First-principles data

PET-OMAD-S+D3(BJ) (machine-learned potential) run on ordered Hf0.75Ti0.25S2 (P-3m1) finished: atomic volume = 19 Å³ per atom
LDA run on W-Cu compound WCu (Cmme), (001) slab, 8.0 Å slab finished: mean NN distance = 2.480 Å, vertical distance between the film's topmost and bottommost nuclei = 5.742 Å, minimum distance between any two atoms = 2.408 Å
GGA-PBEsol run on TaCu3Se3S (R3m) finished: ΔE_mix vs. P-43m Cu3TaS4 and P-43m Cu3TaSe4 = -2.914 meV per atom
r²SCAN run on Ag-Pt-Ga compound AgPtGa8 (C222) (remark: doubtful) finished: density of states within about 0.4 eV of the Fermi energy = 0.318 states/eV per atom
GGA-PBE run on platinum nickel germanide (PtNiGe2) (Pmc2_1), (010) slab, 17.9 Å slab finished: work function φ = 4.7 eV
GGA-PBE run on chalcopyrite CuInS2 (I-42d), (110) surface, 5.9 Å film finished: electron affinity (EA) = 4.3 eV; vs expt.: CuInS2 (chalcopyrite, I-42d): electron affinity 4.04 eV
PET-MAD-S 1.6 (machine-learned potential) run on TiZr (Pmmn), (100) surface, 6.1 Å film finished: surface energy = 1.9 J m-2
r²SCAN run on SnHfSiGeO8 (I-4m2), neutral hydrogen interstitial, 24-atom supercell, referenced to the pure elements finished: formation energy = 1.8 eV
PBE0@PBE run on Ge5SSeTe3 (Cm), (010) surface, 8.2 Å film finished: ionization energy = 5.5 eV
PBEsol+U run on ilmenite NiTiO3 (R-3), (10-11) surface, 8.4 Å film finished: net spin moment = 0.4 μB/atom
rev-vdW-DF2 run on Ta2PdSe6 (C2/m) finished: lattice parameter along the a axis = 12.58 Å, b-axis lattice constant = 3.379 Å, c-axis lattice parameter = 10.50 Å; vs expt.: a = 12.418, b = 3.369, c = 10.395 Å (layered monoclinic, single crystal, 100 K, synchrotron single-crystal XRD, on the paper's own axes)
GGA-PBEsol run on α-cristobalite silica (P4_12_12), (100) slab, 7.5 Å slab finished: ionization energy = 8.0 eV; vs expt.: SiO2 (amorphous): ionisation energy 9.4 eV
r²SCAN run on Ta-W compound TaW (Cmme), (010) slab, 9.2 Å slab finished: density of states within about 0.2 eV of the Fermi energy = 0.735 states/eV per atom
r²SCAN run on Na6O2BrCl (Fm-3m), neutral bromine antisite on the chlorine site, 40-atom supercell, referenced to the pure elements finished: formation energy = 0.2 eV
PBEsol+D3(BJ) run on ordered Mg0.6Zn0.4O (R-3m), antimony at the magnesium position (site 2 of 2), 1 in every 12 substituted (remark: doubtful) finished: calculated width of the largest electronic gap close to EF = 0.884 eV
GGA-PBEsol run on ordered Zr0.5Ti0.5Si (Pmc2_1), (010) slab, 5.1 Å slab finished: density of states within about 0.2 eV of the Fermi energy = 1.178 states/eV per atom
GGA-PBEsol run on ordered In0.75Al0.25P (P3m1), (11-20) slab, 10.2 Å slab finished: electron affinity (EA) = 3.9 eV
LDA run on GaCu2BSe4 (I-4) finished: enthalpy of formation = -0.3 eV per atom
GGA-PBE run on AuBe (P213), (001) surface, 9.3 Å film finished: calculated energy gap = 0.0 eV; vs expt.: bulk AuBe (P213): band gap 0 eV (a metal, no gap)
SevenNet-0 (machine-learned potential) run on Li-Ir compound LiIr (P-6m2), cobalt at the iridium position, 1 in every 18 substituted finished: substitutional energy = 0.3 eV
PW91 run on Au-Cu compound Au2Cu3 (C2/m) (remark: doubtful: it includes the strain energy of another functional's geometry) finished: enthalpy of formation = 0.0 eV per atom
r²SCAN+rVV10 run on molybdenum ruthenium phosphide (MoRuP) (P-62m), (10-10) slab, 10.5 Å slab (remark: doubtful: it includes the strain energy of another functional's geometry) finished: surface energy = 3.0 J m-2
GGA-PBE run on FeCoNi (Imm2), (010) surface, 3.5 Å film (remark: doubtful: it includes the strain energy of another functional's geometry) finished: surface energy = 2.8 J m-2
r²SCAN run on Ga3As2Sb (P3m1) finished: lattice parameter along the a axis = 4.120 Å, c-axis lattice parameter = 20.21 Å